Computed values

DFT-PBEsol gives a neutral Na vacancy (site 1 of 2) in Na2H6SeSO10 (space group P1) (40-atom cell) an average outward breathing displacement of the defect's nearest neighbours of 0.096 angstrom and a largest displacement of a host atom of 0.290 angstrom. DFT-PBEsol gives the (10-10) facet of mercury sulfide HgS (space group P6_3mc, no. 186) (3.6 Å thick film) an E_surf of 0.23 J/m^2. WC predicts that the (001) surface of cubic NiP2 (space group Pa-3) (5.4 Å film) has an E_vac − E_VBM of 5.02 eV. vdW-DF-C09 gives the (110) facet of aluminum tantalum oxide AlTaO4 (space group I4_1md, no. 109) (9.2 Å thick film) an E_vac − E_VBM of 7.92 eV. Experimentally, F3KNi (Pm-3m) has a band gap of 6.2 eV (cubic perovskite, approximate value). DFT-r2SCAN predicts that perovskite F3KNi (space group Pm-3m, no. 221) (remark: doubtful: a missing or small moment may come from starting with too little spin, or none) has a theoretical widest band gap in the vicinity of the Fermi level of 2.654 eV and a theoretical HOMO-LUMO gap of 0.000 eV. DFT-HSE06 gives a neutral vanadium antisite on the hafnium site in hafnium vanadium oxide HfVO4 (space group Pmn2_1, no. 31) (simulation box of 24 atoms) (remark: doubtful) a theoretical widest band gap in the vicinity of the Fermi level of 1.302 eV. DFT (LDA) predicts that Mg2SSe(11-20) surface (space group R3m, no. 160) (14.2 Å thick film) has an average distance from each atom to its closest neighbor of 2.426 angstrom, a z_max − z_min of the slab's atomic positions of 12.73 angstrom and a shortest interatomic contact of 2.341 angstrom. As measured, O2Si (amorphous) has an electron affinity of 0.9 eV (298 K). HSE06@PBE gives rutile-type O2Si(110) surface (9.0 Å thick film) an EA of 3.62 eV. DFT-PBE gives a neutral molybdenum antisite on the tungsten site (site 1 of 2) in a sheet of tungsten molybdenum sulfide W2MoS6 (simulation box of 27 atoms) an EA of 4.02 eV. When GaAl3O6 (alloy, R-3c) is measured, the band gap is 7.88 eV (film, XPS energy-loss onset). PBE0@PBE gives nitrogen substituting for oxygen (site 1 of 6) in gallium aluminum oxide GaAl3O6 (space group Cm, no. 8) (sublattice concentration 1/18) (remark: doubtful) a theoretical widest band gap in the vicinity of the Fermi level of 3.910 eV. DFT-PBE gives molybdenum substituting for scandium in scandium indium aluminum oxide ScInAl2O6 (space group R3, no. 146) (sublattice concentration 1/4) a net spin magnetic moment per cell of 3.001 μ_B and a highest spin magnetic moment among all atomic sites of 2.423 μ_B. DFT-PBE predicts that the scandium gallium aluminum nitride ScGa3Al4N8 (space group R-3m, no. 166) has an orientationally averaged effective hole mass (harmonic average) of 0.672 m₀ and a mixing energy relative to ScAlN2 and GaAlN2 in the R-3m structure of 9.992 meV per atom.